compound  space group  case  method  remark  result  experimental value
Al2B3N5  Fmm2  -  rev-vdW-DF2  -  energy of formation -1.09 eV per atom  -
tetragonal BaPbNb2O6  #123  -  GGA-PBE  -  volume 13.8 Å³ per atom  -
cubic Zn6MnO8  #225  -  SevenNet-l3i5 (machine-learned potential)  -  lowest optical phonon at the zone centre (negative if imaginary) 44.02 cm⁻¹  -
hexagonal InAlO3  #194  uniaxial [0001] strain of -0.5%  PET-OMat-S (machine-learned potential)  -  volume 11.2 Å³ per atom  -
trigonal Cu2AlGaO4  #164  -  PBE+U  -  calculated band gap 1.71 eV  CuAl0.5Ga0.5O2 (alloy, R-3m): band gap 2.84 eV (optical absorption)
hexagonal TiMoN2  #187  +1.5% uniaxial deformation along [0001], cell otherwise fixed  GGA-PBE  -  density of states within about 0.2 eV of the Fermi level 0.459 states/eV per atom; energy relative to the unstrained cell 4.573 meV/atom; uniaxial stress, positive in tension 10.04 GPa  -
orthorhombic TaNbC2  #44  -  GGA-PBEsol  -  bulk modulus 299 GPa  -
TaWCo6  P-6m2  -3% uniaxial strain along [0001], other dimensions held  MS2  -  density of states within about 0.2 eV of the Fermi level 0.798 states/eV per atom  -
tetragonal Cu2GaAlSe4  #82  uniaxial [001] strain of -0.5%  GGA-PBE  -  hole mass (harmonic mean over directions) 0.187 m_e  -
La2ScAlO6  P4/mmm  at 2 GPa  GGA-PBEsol  -  calculated band gap 2.70 eV  -
orthorhombic GaB3P4  #38  Imm2 ordered phase  GFN1-xTB (tight binding)  -  volume 14.7 Å³ per atom  -
tetragonal TiYAl2O6  #123  in the LuYAl2O6 lattice  r²SCAN  -  net moment 0.10 μB per atom  -
hexagonal WHfS2Te2  #187  biaxially strained by +1% in the (0001) plane  rev-vdW-DF2  -  lattice constant a 3.558 Å; lattice constant c 12.99 Å; density 7.946 g/cm³; mean distance to the nearest neighbour 2.659 Å; shortest distance from Hf to its first shell of neighbours 2.576 Å; longest distance from Hf to its first shell of neighbours 2.576 Å  -
ZrO2  Fm-3m  on the lattice of CeO2  GGA-PBEsol  -  calculated band gap 2.80 eV  unstrained ZrO2 (cubic fluorite, Fm-3m): band gap 5.8 eV (indirect)
YScTa2O8  P2  -0.8% biaxial strain in the (001) plane  GGA-PBEsol  -  longest distance from Ta to its first shell of neighbours 2.176 Å; strain normal to the (001) plane 0.541 %  -
MgHgZn4S6  R3m  -  PET-OMat-S (machine-learned potential)  -  energy of formation -0.78 eV per atom  -
rhombohedral Sc2CoFeO6  #146  -  GGA-PBE  -  density 4.919 g/cm³; mean distance to the nearest neighbour 1.961 Å; lattice constant a 5.105 Å; lattice constant c 13.49 Å; mean distance from the Co site to its 6 nearest neighbours 1.974 Å  -
rhombohedral Cs4ZrGeCl12  #166  -  LDA  doubtful  hole mass (harmonic mean over directions) 2.200 m_e  -
NiAs-type SnCu  -  -  PET-OMat-S (machine-learned potential)  -  volume 19.4 Å³ per atom  volume 19.33 Å³/atom (diffraction)
Cu3Ti-type Cu3Sn  -  (001) in-plane biaxial strain of +2.4%, no out-of-plane cell relaxation  GGA-PBEsol  -  density of states within about 0.2 eV of the Fermi level 0.271 states/eV per atom; energy relative to the unstrained cell 12.77 meV/atom; mean in-plane stress, positive in tension 6.144 GPa  -
monoclinic Ta2Nb2V3N7  #12  -  optB88-vdW  -  density of states within about 0.4 eV of the Fermi level 0.559 states/eV per atom  -
tetragonal ZnCd3Se4  #121  uniaxial [110] strain of -2.4%  LDA  -  energy relative to the unstrained cell 1.539 meV/atom; uniaxial stress, positive in tension -0.941 GPa  -
orthorhombic NaMgHBr2  #47  pressurized to 2 GPa  PBE+D3(BJ)  -  calculated band gap 3.83 eV  -
monoclinic Sr2ZrSnO6  #12  -  MACE-MPA-0 (machine-learned potential)  -  shear modulus (Hill average) 75.48 GPa; Young's modulus (Hill average) 193.0 GPa; Poisson's ratio (Hill average) 0.279; longitudinal speed of sound in a polycrystal 6.573 km/s; transverse speed of sound in a polycrystal 3.642 km/s; elastic Debye temperature 500.7 K  -
monoclinic YNbO4  #4  biaxially strained by -1.6% in the (100) plane  GW (G0W0@PBE)  -  calculated band gap 3.83 eV  unstrained YNbO4 (monoclinic fergusonite, C2/c): band gap 4.55 eV (powder, UV-vis diffuse reflectance)
rhombohedral ZrAg  #166  -  PET-OMat-S (machine-learned potential)  -  shear modulus (Hill average) 17.72 GPa; Young's modulus (Hill average) 49.67 GPa; energy relative to the P4/nmm structure 200.7 meV/atom; Poisson's ratio (Hill average) 0.401; longitudinal speed of sound in a polycrystal 3.627 km/s; transverse speed of sound in a polycrystal 1.472 km/s  -
scheelite-type RbO4I  -  -  MACE-MPA-0 (machine-learned potential)  -  energy of formation -0.93 eV per atom  -
InGa2AlO6  Cm  -  MACE-MPA-0 (machine-learned potential)  -  volume 11.4 Å³ per atom  -
rock-salt InN  -  -  GGA-PBE  -  bulk modulus 162 GPa  bulk modulus 170 GPa (rocksalt)
hexagonal MgY  #187  -  r²SCAN  -  density of states within about 0.4 eV of the Fermi level 1.067 states/eV per atom; shear modulus (Hill average) 9.43 GPa; Young's modulus (Hill average) 25.97 GPa; energy relative to the CsCl type structure 191.5 meV/atom; Poisson's ratio (Hill average) 0.377; longitudinal speed of sound in a polycrystal 3.823 km/s  MgY (Pm-3m): shear modulus 26.8 GPa (Voigt average from measured stiffnesses)
PtSi  F-43m  -  AM05  -  density of states within about 0.2 eV of the Fermi level 0.403 states/eV per atom; mean Fermi velocity 9.569 10⁵ m/s  -
L12 MnNi3  -  biaxially strained by +1% in the (111) plane  r²SCAN  -  net moment 1.38 μB per atom  unstrained MnNi3 (Cu3Au type, Pm-3m): saturation moment per atom 1.1 μB (0 K, ordered state)